Rb3AuSeS (R3c) | r²SCAN (remark: doubtful) | orientationally averaged effective hole mass (harmonic average) 4.785 m_0
ordered In₀.₆Al₀.₄P₀.₈Sb₀.₂ (Imm2), using the In₃Al₂P₄As cell parameters | r²SCAN | nearest-neighbor distance averaged over all atoms 2.452 Å | average distance from the Sb site to its 4 nearest neighbors 2.645 Å
CN₄Ta₃V₂ (P-6m2) | r²SCAN | electronic density of states near the Fermi level (within about 0.2 eV) 0.380 states/eV per atom
ordered Cs₀.₅K₀.₅GaS₂ (I422) | PBEsol | heat of formation -1.01 eV atom⁻¹
tetragonal scheelite BiO₄V (I4₁/a), under biaxial strain of -3% in the (110) plane | r²SCAN (remark: without LO-TO splitting) | top zone-centre optical mode 839 cm⁻¹; vs lab value: unstrained BiO4V (C2/c): highest zone-centre phonon = 831 cm⁻¹ (295 K, Raman scattering)
YPt2Ga3 (P6/mmm) | MS2 | electronic density of states near the Fermi level (within about 0.2 eV) 0.350 states/eV per atom
TaWSe2Te2 (P3m1), +0.5% biaxial strain in the (0001) plane | rVV10 | minimum optical phonon frequency ω_min at the Γ point (imaginary modes negative) 18.01 cm⁻¹
InLaY₂ (P4/mmm) | WC | calculated energy band gap 0.00 eV
GeHfMo (Pnma), under biaxial strain of +1% in the (010) plane | SevenNet-0 (machine-learned potential) (remark: without LO-TO splitting) | top zone-centre optical mode 236 cm⁻¹
MgTi₂ (Cmcm) | PET-MAD-S 1.6 (machine-learned potential) (remark: without LO-TO splitting) | top zone-centre optical mode 306 cm⁻¹
SeSn₆Te₅ (C2/m) | PBEsol (remark: without LO-TO splitting) | top zone-centre optical mode 126 cm⁻¹
Ag₂BO₄Sc (I-4), sheared by +2.4% between the [100] and [001] axes | r²SCAN | nearest-neighbor distance averaged over all atoms 1.765 Å | minimum distance from B to its nearest neighbors 1.483 Å | maximum distance from B to its first-shell neighbors 1.484 Å
GeN (Pnnm) | PET-OMat-S (machine-learned potential) | heat of formation -0.01 eV atom⁻¹
Cd4SSeTe2 (P-42m) | HSE06 | calculated energy band gap 1.33 eV
ZrAuZnSn (Pmmm) | PET-OMat-S (machine-learned potential) | G_VRH 40.98 GPa | E_Hill 107.9 GPa | Voigt-Reuss-Hill Poisson ratio ν_VRH 0.316 | aggregate compressional wave velocity VP 3.883 km/s | polycrystalline transverse sound velocity 2.012 km/s | θD^el 249.7 K
As₃Ba₃In₂P (C2), pressure: 1 GPa | PBEsol+D3(BJ) | calculated energy band gap 0.78 eV
CrNi5 (Cmmm) | PBEsol+SOC | electronic density of states near the Fermi level (within about 0.2 eV) 1.589 states/eV per atom | maximum local spin moment 1.644 μB | max. abs. orbital moment on a single atom 0.015 μB
Cl₆IrK₂Li (I4/m) | r²SCAN | heat of formation -1.60 eV atom⁻¹
Mo₂TaV (C2/m) | SevenNet-0 (machine-learned potential) | minimum optical phonon frequency ω_min at the Γ point (imaginary modes negative) 73.42 cm⁻¹
Cu2ZnSnS4 (P-42m), -1.2% biaxial strain in the (001) plane | HSEsol | cell volume per atom 19.2 Å^3/atom; vs lab value: unstrained Cu2ZnSnS4 (I-4): volume = 20.02 Å³/atom (293 K, diffraction)
Sr2SnI6 (C2/m), +1.5% biaxial strain in the (001) plane | r2SCAN+D3(BJ) (remark: without LO-TO splitting) | top zone-centre optical mode 143 cm⁻¹
PbCdSnTe3 (P3m1) | PET-OMAD-S (machine-learned potential) | cell volume per atom 30.3 Å^3/atom
CuHg₂InSe₄ (I-4), under biaxial strain of +1% in the (001) plane | PBEsol (remark: without LO-TO splitting) | top zone-centre optical mode 206 cm⁻¹
AsCa₂I (R-3m) | LDA | K0 38 GPa
AuKPRb (P2₁/m) | MS2 (remark: doubtful) | orientationally averaged effective hole mass (harmonic average) 1.845 m_0
ordered Mn₃Al₀.₅Ga₀.₅N (Fm-3m) | r²SCAN | cell volume per atom 12.2 Å^3/atom
ordered AlP₀.₂₅As₀.₅Sb₀.₂₅ (P-42m), under uniaxial strain of -1.2% in the [110] direction | r²SCAN | calculated lowest direct band-gap energy E_dir 0.950 eV
ordered Mg₂Si₀.₅Ge₀.₅O₄ (P3m1) | PBEsol | electron effective mass m* 0.41 m_0
ordered FrBa₀.₅Sr₀.₅F₃ (Fm-3m), under biaxial strain of +1% in the (111) plane | r2SCAN+D3(BJ) | cell volume per atom 23.8 Å^3/atom
ordered Ga₀.₅Al₀.₅Bi (R3m) | PBEsol+D3 (remark: doubtful: it includes the strain energy of another functional's geometry) | heat of formation 0.08 eV atom⁻¹
KLiCdO2 (P3m1) | r²SCAN | calculated energy band gap 1.74 eV
Al₃NbRh₂ (P4/mmm) | HSE06 | cell volume per atom 14.2 Å^3/atom